Simulation summary

Within LDA, a film with its surfaces parallel to the (001) planes of BaSr (thickness ≈ 10 Å) is found to have a theoretical band gap of 0.00 eV. Within vdW-DF-cx, Ni6In2SnSb in P-6m2 is found to have a mean density of states in a window of roughly ±0.4 eV centred on EF of 0.608 states/eV per atom. A (100) slab of Ti₂IrGe₂ in P4/mnc, no. 128 (t_film = 12.8 Å) was studied in r²SCAN, where its ⟨dNN⟩ equals 2.527 Å, its slab thickness between the outermost nuclei equals 11.85 Å and its shortest interatomic distance equals 2.454 Å. Within HSE12, Ti4N3 in I4/mmm is found to have a mean density of states in a window of roughly ±0.4 eV centred on EF of 0.365 states/eV per atom. Within r²SCAN, a (100) slab of Ta₃NbV in C2/m, no. 12 (t_film = 13.2 Å) is found to have an electron work function of 3.65 eV. Within BEEF-vdW, a neutral Ga vacancy (site 2 of 2) in V12AuGa3 in Pmmm (32-atom cell) is found to have a mean density of states in a window of roughly ±0.4 eV centred on EF of 1.330 states/eV per atom. Within GGA-PBEsol, TiIr₂In in P4/mmm, no. 123 is found to have a θD^el of 316.7 K. A (110) slab of MnPt₂Al in P4/mmm, no. 123 (t_film = 16.1 Å) was studied in r²SCAN (remark: not the ground state), where its surface energy equals 1.73 J/m². A Hf_Ti center in ZrTiCu in P4/nmm, no. 129 (substituted fraction x = 1/8) was studied in r²SCAN-L, where its mean density of states in a window of roughly ±0.4 eV centred on EF equals 0.783 states/eV per atom. Mg3ScAlSiO8 in Cm was studied in TPSS (remark: doubtful: it includes the strain energy of another functional's geometry), where its E_mix (ref. Mg₃Sc₂SiO₈ and Mg₃Al₂SiO₈, both Cm) equals 25.02 meV per atom. In the lab, Al0.2Ga0.8N (alloy, wurtzite, P63mc) shows a band gap of 3.88 eV (film, 295 K, optical transmission). Within r²SCAN+D3(BJ)-ATM, an As_N center (next to 4 Ga) in Ga₄AlN₅ in Imm2, no. 44 (substituted fraction x = 1/25) is found to have a theoretical largest gap near EF of 1.982 eV and a theoretical E_LUMO − E_HOMO of 1.982 eV. Within vdW-DF2, a neutral Sc_Hf center (site 2 of 2) in Sc₂Hf₃NbN₆ in C2/m, no. 12 (36-atom host supercell) is found to have a mean density of states in a window of roughly ±0.4 eV centred on EF of 0.271 states/eV per atom. A (110) slab of NiTaO₄ in I4₁md, no. 109 (t_film = 7.0 Å) was studied in r²SCAN+rVV10, where its ionization potential equals 7.71 eV. Cd4SSeTe2 in Amm2 was studied in Stillinger-Weber (force field), where its volume equals 29.9 Å³ per atom. NaCuZnSnS₄ in I4̄, no. 82 was studied in HSE, where its orientationally averaged effective hole mass (harmonic average) equals 0.684 m_0 and its E_mix (ref. Na₂ZnSnS₄ and Cu₂ZnSnS₄, both I4̄2m) equals 25.95 meV per atom. Within LDA, a neutral V_Cs center (next to 6 F) in Cs₄HF₃ in Pm3̄m, no. 221 (32-atom host supercell) (remark: doubtful) is found to have a net spin magnetization integrated over the cell of 0.000 μB and a max. atomic spin moment ms of 0.000 μB. A neutral V_S center (site 6 of 6) in TaMoS₃Te in Pm, no. 6 (24-atom host supercell) was studied in r²SCAN+rVV10, where its mean density of states in a window of roughly ±0.4 eV centred on EF equals 0.316 states/eV per atom. PtPd₅Ag₄ in P4/mmm, no. 123 was studied in GGA-PBEsol (remark: without LO-TO splitting), where its top zone-centre optical mode equals 207 1/cm. A (100) slab of TlIn₄I₅ in Immm, no. 71 (t_film = 7.2 Å) was studied in HSE, where its ⟨dNN⟩ equals 3.443 Å, its slab thickness between the outermost nuclei equals 4.862 Å and its shortest interatomic distance equals 3.396 Å. Within GGA-PBEsol, KAgF₃ in Pm3̄m, no. 221 is found to have a mean density of states in a window of roughly ±0.4 eV centred on EF of 0.262 states/eV per atom. Within GGA-PBEsol, a film with its surfaces parallel to the (010) planes of MgHgS₂ (thickness t ≈ 9 Å (ordered-cell indices), Cd substitution at the outermost Hg sites) is found to have an EA of 4.51 eV. Within HSE, the (100) surface of HfNb2Si2 in P4/mbm (6.8 Å film) (remark: doubtful: it includes the strain energy of another functional's geometry) is found to have a surface energy of 2.88 J/m². Within LDA, a (001) slab of SnGe₂ in I4₁/amd, no. 141 (18.0 Å thick hydrogen-passivated film) is found to have an E_surf with the bulk solid and H₂ molecules as reference states of 0.204 J/m². TaV₃Fe₄P₄ in Pm, no. 6 was studied in AM05 (remark: doubtful: it includes the strain energy of another functional's geometry), where its E_mix (ref. VFeP and TaFeP, both Pnma) equals 4.553 meV per atom.